At the r2SCAN+U level, CaLa₈Mn₇O₂₄ (P1̄) shows a maximum atomic magnetic moment μ_max of 3.87 μB, a magnetisation μ_0M of 0.63 T and a lowest energy among non-FM spin configurations, referenced to FM of 29 meV per magnetic atom.
According to r2SCAN+U, CrCl (P2/c) has a maximum atomic magnetic moment μ_max of 3.52 μB, a magnetisation μ_0M of 0.00 T and a lowest energy among non-FM spin configurations, referenced to FM of -402.9 meV per magnetic atom.
At the r2SCAN+U level, NiAuF₄ (P2/m) shows a maximum atomic magnetic moment μ_max of 1.73 μB, a magnetisation μ_0M of 0.00 T and a lowest energy among non-FM spin configurations, referenced to FM of -1 meV per magnetic atom.
At the r²SCAN level, Na₂RuTaO₆ (P2₁/c) shows a maximum atomic magnetic moment μ_max of 1.35 μB and a lowest energy among non-FM spin configurations, referenced to FM of -174 meV per magnetic atom.
According to HSE06, Y₂MnCrO₇ (Imma) has a maximum atomic magnetic moment μ_max of 2.70 μB, a magnetisation μ_0M of 0.48 T and a lowest energy among non-FM spin configurations, referenced to FM of 7 meV per magnetic atom.
According to r2SCAN+rVV10, EuInBS₄ (Ama2) has a maximum atomic magnetic moment μ_max of 6.79 μB, a magnetisation μ_0M of 0.00 T and a lowest energy among non-FM spin configurations, referenced to FM of -2 meV per magnetic atom.
According to r2SCAN+rVV10, Cr3O2F4 (P41212) has a maximum atomic magnetic moment μ_max of 2.68 μB, a magnetisation μ_0M of 1.18 T, a magnitude of the spin polarisation P at the Fermi energy of 100 % and a lowest energy among non-FM spin configurations, referenced to FM of 23 meV per magnetic atom.
According to r²SCAN, Zr₂Co₁₇ (R3̄m) has a maximum atomic magnetic moment μ_max of 1.92 μB, a magnetisation μ_0M of 1.40 T, a magnitude of the spin polarisation P at the Fermi energy of 52 % and a lowest energy among non-FM spin configurations, referenced to FM of 182 meV per magnetic atom.
According to r2SCAN+U, RbFeF₅ (Cm) (remark: the magnetic order is undecided) has a maximum atomic magnetic moment μ_max of 3.17 μB, a magnetisation μ_0M of 0.38 T and a lowest energy among non-FM spin configurations, referenced to FM of 0.0 meV per magnetic atom.
According to r2SCAN+rVV10, Mn₃CoSb₂Te₂ (P2/m) has a maximum atomic magnetic moment μ_max of 4.05 μB, a magnetisation μ_0M of 0.91 T, a magnitude of the spin polarisation P at the Fermi energy of 33 % and a lowest energy among non-FM spin configurations, referenced to FM of 5 meV per magnetic atom.
According to r2SCAN+U, FeV₂SbO₈ (Immm) has a maximum atomic magnetic moment μ_max of 4.00 μB, a magnetisation μ_0M of 0.00 T and a lowest energy among non-FM spin configurations, referenced to FM of -25 meV per magnetic atom.
According to r2SCAN+U, NiMnSiO₅ (C2/c) has a maximum atomic magnetic moment μ_max of 2.62 μB, a magnetisation μ_0M of 0.14 T and a lowest energy among non-FM spin configurations, referenced to FM of -10.5 meV per magnetic atom.
At the r2SCAN+U level, Mg2MnO4 (Cmmm) shows a maximum atomic magnetic moment μ_max of 2.65 μB, a magnetisation μ_0M of 0.00 T and a lowest energy among non-FM spin configurations, referenced to FM of -2.1 meV per magnetic atom.
According to r2SCAN+U, Fe₃TcO₆ (P1) has a maximum atomic magnetic moment μ_max of 3.87 μB and a magnetisation μ_0M of 0.33 T.
According to PBE, LiVSi₂O₆ pyroxene has a maximum atomic magnetic moment μ_max of 1.43 μB, a magnetisation μ_0M of 0.00 T and a lowest energy among non-FM spin configurations, referenced to FM of -32 meV per magnetic atom.
According to r²SCAN, HoCo3B2 (P6/mmm) (remark: 4f moments left out) has a maximum atomic magnetic moment μ_max of 0.60 μB, a magnetisation μ_0M of 0.00 T, a magnitude of the spin polarisation P at the Fermi energy of 0.0 % and a lowest energy among non-FM spin configurations, referenced to FM of -15 meV per magnetic atom. Experimentally, it has a saturation moment per atom of 1.627 μB (magnetization at 4.2 K up to 7 T). Experimentally, HoCo3B2 (phase not stated) has an ordered moment of 5.08 μB (for Ho, 4.5 K, neutron diffraction).
According to r²SCAN, Na₅Cu₄O₉ (C2/m) has a maximum atomic magnetic moment μ_max of 0.82 μB, a magnetisation μ_0M of 0.00 T and a lowest energy among non-FM spin configurations, referenced to FM of -82 meV per magnetic atom.
At the r2SCAN+U level, Ag₃Ni₂F₇ (Amm2) shows a maximum atomic magnetic moment μ_max of 1.74 μB, a magnetisation μ_0M of 0.00 T and a lowest energy among non-FM spin configurations, referenced to FM of -5 meV per magnetic atom.
According to r2SCAN+rVV10, Cs₂BeCrBr₆ (P2₁/m) has a maximum atomic magnetic moment μ_max of 3.52 μB, a magnetisation μ_0M of 0.00 T and a lowest energy among non-FM spin configurations, referenced to FM of -8 meV per magnetic atom.
According to r2SCAN+U, Sr2CoO4 (Cmmm) (remark: the magnetic order is undecided) has a maximum atomic magnetic moment μ_max of 2.78 μB, a magnetisation μ_0M of 0.38 T and a lowest energy among non-FM spin configurations, referenced to FM of 1 meV per magnetic atom.
At the r²SCAN level, Fe₃Si₂ (Pnma) shows a maximum atomic magnetic moment μ_max of 2.36 μB, a magnetisation μ_0M of 1.23 T, a magnitude of the spin polarisation P at the Fermi energy of 17 % and a lowest energy among non-FM spin configurations, referenced to FM of 27 meV per magnetic atom.
According to r²SCAN, RuIrSi₂ (P2₁) has a maximum atomic magnetic moment μ_max of 0.41 μB, a magnetisation μ_0M of 0.16 T, a magnitude of the spin polarisation P at the Fermi energy of 13 % and a lowest energy among non-FM spin configurations, referenced to FM of 0.0 meV per magnetic atom.
At the r2SCAN+U level, NaNiInF₆ (P321) (remark: the magnetic order is undecided) shows a maximum atomic magnetic moment μ_max of 1.77 μB, a magnetisation μ_0M of 0.07 T and a lowest energy among non-FM spin configurations, referenced to FM of -1 meV per magnetic atom.
At the r2SCAN+U level, Mg5Fe6O11 (C2) shows a maximum atomic magnetic moment μ_max of 3.40 μB, a magnetisation μ_0M of 0.00 T and a lowest energy among non-FM spin configurations, referenced to FM of -21 meV per magnetic atom.
According to r2SCAN+rVV10, Ca2CuO2Cl2 (I4/mmm) has a maximum atomic magnetic moment μ_max of 0.50 μB, a magnetisation μ_0M of 0.00 T and a lowest energy among non-FM spin configurations, referenced to FM of -83 meV per magnetic atom. Measurements on Ca2CuO2Cl2 (I4/mmm) find an ordered moment of 0.25 μB (for Cu, neutron diffraction).
According to PBE, CaCrF₅ (C2/c) has a maximum atomic magnetic moment μ_max of 2.33 μB, a magnetisation μ_0M of 0.00 T and a lowest energy among non-FM spin configurations, referenced to FM of -2 meV per magnetic atom.
At the r²SCAN level, K₂HgF₆ (Fm3̄m) shows a maximum atomic magnetic moment μ_max of 0.56 μB, a magnetisation μ_0M of 0.00 T and a lowest energy among non-FM spin configurations, referenced to FM of -13 meV per magnetic atom.
According to r²SCAN, Fe₂Co₂H (I4/mmm) has a maximum atomic magnetic moment μ_max of 2.87 μB, a magnetisation μ_0M of 2.28 T, a magnitude of the spin polarisation P at the Fermi energy of 52 % and a lowest energy among non-FM spin configurations, referenced to FM of 209.4 meV per magnetic atom.
According to r2SCAN+rVV10, AlCrSe₃ (P3̄m1) (remark: the magnetic order is undecided) has a maximum atomic magnetic moment μ_max of 2.96 μB, a magnetisation μ_0M of 0.31 T and a lowest energy among non-FM spin configurations, referenced to FM of 0.0 meV per magnetic atom.
At the PBE level, Gd₃Ni (Pnma) shows a maximum atomic magnetic moment μ_max of 7.02 μB, a magnetisation μ_0M of 0.00 T, a magnitude of the spin polarisation P at the Fermi energy of 0.0 % and a lowest energy among non-FM spin configurations, referenced to FM of -11 meV per magnetic atom.
According to r2SCAN+U, BaGd₂NiO₅ (Immm) has a maximum atomic magnetic moment μ_max of 6.86 μB, a magnetisation μ_0M of 0.00 T and a lowest energy among non-FM spin configurations, referenced to FM of -22 meV per magnetic atom.
At the r²SCAN level, CoGa₂ (P4/mmm) (remark: the magnetic order is undecided) shows a maximum atomic magnetic moment μ_max of 0.38 μB, a magnetisation μ_0M of 0.00 T, a magnitude of the spin polarisation P at the Fermi energy of 0.0 % and a lowest energy among non-FM spin configurations, referenced to FM of -1 meV per magnetic atom.